DFT results

monoclinic Hg2Li3SbO6 (C2/m) was studied in PET-OMat-S (machine-learned potential), where its volume equals 12.3 Å³ per atom.
monoclinic Zr2HfSiO8 (C2/m) (uniaxial [100] strain of -1%) was studied in DFT-PBEsol, where its volume equals 11.3 Å³ per atom.
hexagonal ordered W0.8Mo0.2N (P-6m2) (-0.8% (0001) biaxial strain) was studied in DFT-PBEsol, where its volume equals 10.0 Å³ per atom.
Within DFT (LDA), Si3Ge2Sn (P3m1) is found to have a volume of 22.3 Å³ per atom.
Within PET-OMat-S+D3(BJ) (machine-learned potential), HfTiI8 (P2) (-1% uniaxial strain along [010]) is found to have a volume of 38.0 Å³ per atom.
Within DFT-PBEsol, cubic sodium hexafluoroantimonate(V) (Fm-3m) (uniaxial [110] strain of +1.6%) is found to have a volume of 18.8 Å³ per atom. Measurements on unstrained NaSbF6 (Fm-3m) find a volume of 17.13 Å³/atom (diffraction).
Within MACE-MPA-0 (machine-learned potential), cubic lead dichloride (Fm-3m) (uniaxial [110] strain of +3%) is found to have a volume of 29.5 Å³ per atom. When unstrained PbCl2 (Pnma) is measured, the volume is 25.91 Å³/atom (diffraction).
Within MACE-MPA-0 (machine-learned potential), Sr2HfSnO6 (P4/mmm) (started as P4/mmm) is found to have a volume of 14.0 Å³ per atom.
cubic perovskite lead titanium oxide was studied in DFT (LDA), where its volume equals 11.7 Å³ per atom. In experiments on PbTiO3 (P4mm), the volume is 12.66 Å³/atom (90 K, diffraction).
AuSn8Sb (C222) (at 8 GPa) was studied in DFT-PBE, where its volume equals 25.0 Å³ per atom.
Within PET-OMAD-S (machine-learned potential), monoclinic AlGa5N6 (Cm) is found to have a volume of 11.2 Å³ per atom.
Within DFT-PBE, PbCdSSe (R3m) (-1% uniaxial strain along [0001]) is found to have a volume of 25.0 Å³ per atom.
In6GaSb7 (R3m) was studied in DFT-PBEsol, where its volume equals 33.8 Å³ per atom.
Within rev-vdW-DF2, monoclinic ordered ZrW0.5Mo0.5N2 (Cm) is found to have a volume of 11.2 Å³ per atom.
trigonal NbTaVC3 (P3m1) was studied in DFT (r2SCAN), where its volume equals 10.5 Å³ per atom.
Mo2S3Te (P3m1) was studied in rev-vdW-DF2, where its volume equals 19.5 Å³ per atom.